Task: estimate the CHGNet 0.3.0 (machine-learned potential) result for trigonal SnSi₂ [P3m1] (under biaxial strain of -3.6% in the (0001) plane) (remark: doubtful: it relaxed to a cell whose proportions differ from the given one's by over 8%).
Answer: volume 24.0 Å³/atom

Q: What does PBE give for tetragonal Ca₂BiTaO₆ [I4/m]?
A: The volume is 14.5 Å³/atom.

Task: estimate the PBEsol result for cubic ordered Ga₀.₂₅Al₀.₇₅N [P-43m] (under biaxial strain of +0.8% in the (001) plane).
Answer: lowest optical phonon at the zone centre (negative if imaginary) 242.7 cm⁻¹, mean electronic relative permittivity 4.924, long-wavelength refractive index (mean over directions) 2.219 and birefringence (extraordinary less ordinary index) 0.002

Task: estimate the rigid-ion Morse (force field) result for hexagonal BaSnGe₃O₉ [P-6c2] (P = 8 GPa).
Answer: volume 14.8 Å³/atom
Measurements on BaSnGe3O9 (P-6c2) at ambient pressure find a volume of 15.04 Å³/atom (diffraction).

Task: estimate the MEAM (force field) result for orthorhombic Fe₃Co₅ [Pmm2] (under biaxial strain of +0.8% in the (010) plane).
Answer: volume 11.5 Å³/atom

Task: estimate the PBE+D3(BJ) result for monoclinic SnMgO₂ [Cm].
Answer: hole mass (harmonic mean over directions) 0.981 m_e

Q: What does GW (G0W0 from PBE) give for hexagonal lanthanum sesquioxide?
A: The calculated band gap is 5.46 eV.
In the lab, it shows a band gap of 6.0 eV (approximate).

Task: estimate the Stillinger-Weber (force field) result for orthorhombic Cd₃ZnS₃Se [Ima2].
Answer: bulk modulus 65 GPa

Q: What does PBE give for CaCdF4 [R-3m] (+1.5% biaxial strain in the (10-10) plane)?
A: The lattice constant c is 19.41 Å, the density is 4.485 g/cm³, the mean distance to the nearest neighbour is 2.356 Å, the shortest distance from F to its first shell of neighbours is 2.352 Å, the longest distance from F to its first shell of neighbours is 2.421 Å and the strain normal to the (10-10) plane is -1.569 %.

Q: What does PBEsol+D3(BJ) give for rhombohedral magnesium metagermanate [R32] (remark: doubtful: it includes the strain energy of another functional's geometry)?
A: The formation energy is -2.25 eV/atom.
When MgGeO3 (phase not stated) is measured, the formation enthalpy is -1208.3 kJ/mol (298 K).

Q: What does GFN1-xTB (tight binding) give for MoSSe [P-3m1] (remark: doubtful: it relaxed to a cell whose proportions differ from the given one's by over 8%)?
A: The volume is 19.1 Å³/atom.

Task: estimate the PBE+D3(BJ) result for tetragonal CsRbFCl [P4/mmm].
Answer: calculated band gap 4.60 eV

Task: estimate the PBE result for orthorhombic Ga₆NP₅ [C222].
Answer: mean electron effective mass 0.10 m_e

Task: estimate the PBE+rVV10L result for trigonal ZrHf₂S₆ [P-3m1].
Answer: hole mass (harmonic mean over directions) 0.734 m_e

Task: estimate the PBE+D3(BJ) result for rhombohedral TlInNP [R3m] (remark: doubtful: it includes the strain energy of another functional's geometry).
Answer: formation energy 0.38 eV/atom

Q: What does rSCAN give for a sheet of AuGaSeTe (remark: doubtful)?
A: The work function is 5.39 eV.

Task: estimate the PBE result for monoclinic GaAl₂N₃ [Cm] (under biaxial strain of -0.5% in the (001) plane).
Answer: hole mass (harmonic mean over directions) 0.656 m_e, energy relative to the unstrained cell 0.680 meV/atom and mean in-plane stress, positive in tension -1.878 GPa

Task: estimate the WC result for trigonal LiMoP₂O₈ [P3].
Answer: net magnetic moment 0.08 μB/atom

Q: What does MACE-MPA-0 (machine-learned potential) give for monoclinic Pt₄TiSi₃ [Pm]?
A: The formation energy is -0.68 eV/atom.

Q: What does PBE+U give for rhombohedral SrMnC₂O₆ [R-3m]?
A: The net magnetic moment is 0.00 μB/atom.

Q: What does MACE-MPA-0 (machine-learned potential) give for trigonal InGaAl₂P₄ [P3m1] (P3m1 ordered phase, 30% dissimilar pairs)?
A: The formation energy is -0.45 eV/atom.

Q: What does PBEsol give for ω-titanium (under biaxial strain of -0.8% in the (11-20) plane)?
A: The density of states within about 0.2 eV of the Fermi level is 0.968 states/eV per atom, the energy relative to the unstrained cell is 1.661 meV/atom and the mean in-plane stress, positive in tension is -1.912 GPa.

Task: estimate the SevenNet-0 (machine-learned potential) result for HfNbSi2O8 [I-4].
Answer: shear modulus (Hill average) 86.78 GPa, Young's modulus (Hill average) 230.5 GPa, elastic constant C11 386.8 GPa, elastic constant C12 183.2 GPa, elastic constant C13 149.1 GPa and elastic constant C33 301.7 GPa

Q: What does PET-OMat-S (machine-learned potential) give for α-PbO2-type magnesium dihydride (initial structure: Pbcn)?
A: The energy relative to the rutile structure is 2.14 meV/atom.

Task: estimate the r²SCAN result for trigonal YGaAlN₃ [P3m1] (remark: doubtful: the cell is unstable against strain in DFT).
Answer: bulk modulus 209 GPa

Task: estimate the RPBE result for LiLaTi2O6 [I-42m] (at 4.5 GPa).
Answer: volume 11.4 Å³/atom

Q: What does PBE give for rock-salt SnTe [Fm-3m]?
A: The volume is 32.9 Å³/atom.
Experimentally, SnTe (Fm-3m) has a volume of 31.55 Å³/atom (diffraction).

Q: What does LAK give for trigonal ordered Ga₀.₅Al₀.₅As [P3m1] (under biaxial strain of +1.2% in the (0001) plane)?
A: The hole mass (harmonic mean over directions) is 0.221 m_e, the energy relative to the unstrained cell is 3.630 meV/atom and the mean in-plane stress, positive in tension is 1.945 GPa.

Q: What does PBEsol give for rhombohedral LaNd₃Zr₄O₁₄ [R-3m] (under biaxial strain of -3% in the (11-20) plane)?
A: The lattice constant c is 17.90 Å, the density is 6.649 g/cm³, the mean distance to the nearest neighbour is 2.114 Å, the shortest distance from O to its first shell of neighbours is 2.047 Å, the longest distance from O to its first shell of neighbours is 2.310 Å and the strain normal to the (11-20) plane is 2.465 %.

Task: estimate the r2SCAN+D3(BJ) result for hexagonal gallium monoselenide [P-6m2].
Answer: bulk modulus 31 GPa
As measured, it has a bulk modulus of 35.5 GPa (synchrotron X-ray diffraction in a diamond anvil cell).

Task: estimate the PET-OMAD-S (machine-learned potential) result for a sheet of WZrS4 (+1% uniaxial strain in its plane, at right angles to a shortest lattice vector, other dimensions held).
Answer: energy relative to the unstrained cell 0.880 meV/atom and uniaxial stress, positive in tension 0.868 N/m

Task: estimate the PBE result for high quartz (silicon(IV) oxide) (under biaxial strain of -1% in the (0001) plane).
Answer: calculated smallest direct gap 5.698 eV
When unstrained SiO2 (P42/mnm) is measured, the optical gap is 8.75 eV (single crystal, 290 K, optical absorption threshold).